Simulation summary

| Formula | Space group | System | Method | Volume per atom [Å³/atom] | measured |
|---|---|---|---|---|---|
| Na3OCl | Pm-3m | +1% biaxial strain in the (001) plane | DFT-PBEsol | 18.3 | unstrained Na3OCl (Pm-3m): volume = 18.18 Å³/atom (diffraction) |
| zinc-blende CdTe | F-43m | at 8 GPa | r2SCAN+D4 | 30.3 | CdTe (F-43m) at ambient pressure: volume = 34.01 Å³/atom (diffraction) |
| B2 MgLa | Pm-3m | - | DFT-r2SCAN | 31.4 | volume = 31.17 Å³/atom (diffraction) |
| TiWAlC | P63mc | - | WC | 13.3 | - |
| ordered Sr0.5Ca0.5 | P4/mmm | - | PET-OMAD-S (machine-learned potential) | 45.9 | - |
| SrCu2Si2 | I4/mmm | - | DFT-PBEsol | 16.9 | volume = 17.64 Å³/atom (diffraction) |
| ordered AlAs0.5Sb0.5 | P-4m2 | [001] axis strained uniaxially by -2.4% | PET-OMat-S (machine-learned potential) | 26.5 | - |
| B1 LiCl | - | +3% (110) biaxial strain | PET-MAD-S 1.6 (machine-learned potential) | 17.5 | unstrained LiCl (Fm-3m): volume = 17.00 Å³/atom (diffraction) |
| rocksalt LaSe | Fm-3m | - | DFT-r2SCAN | 28.5 | volume = 27.60 Å³/atom (diffraction) |
| ordered In0.25Al0.75P | P-4m2 | - | DFT (LDA) | 21.1 | - |
| AlB2-type NbB2 | P6/mmm | -0.5% uniaxial strain along [0001] | MACE-MPA-0 (machine-learned potential) | 9.5 | - |
| YPtP | F-43m | - | PET-OMAD-S (machine-learned potential) | 20.1 | - |
| AgAl3 | Cmmm | - | DFT-PBE | 16.9 | - |
| ordered In0.5Al0.5N | P3m1 | - | PET-OMAD-S (machine-learned potential) | 12.9 | - |
| SrMg3O4 | Pm-3m | - | DFT-r2SCAN | 11.9 | - |
| MgPbS2 | P4/mmm | - | DFT-r2SCAN | 22.8 | - |
| BaSn2Sb2 | P-3m1 | - | DFT-PBEsol | 34.0 | - |
| ordered Cd0.5Zn0.5 | Fd-3m | - | DFT-PBE | 18.9 | - |
| NaScS2 | R-3m | - | DFT-PBEsol | 19.7 | - |
| NbSiAs | P4/nmm | at 2 GPa | DFT-PBEsol | 15.7 | NbSiAs (P4/nmm) at ambient pressure: volume = 16.04 Å³/atom (diffraction) |
| zinc-blende BP | F-43m | - | DFT-PBEsol | 11.5 | volume = 11.77 Å³/atom (diffraction) |
| CaGaSiH | P3m1 | - | PBEsol+D3 | 16.3 | volume = 17.26 Å³/atom (diffraction) |
| Na2O | Fm-3m | - | PET-MAD-S 1.6 (machine-learned potential) | 13.8 | volume = 14.25 Å³/atom (diffraction) |
| rocksalt BaO | - | - | DFT-r2SCAN | 21.3 | - |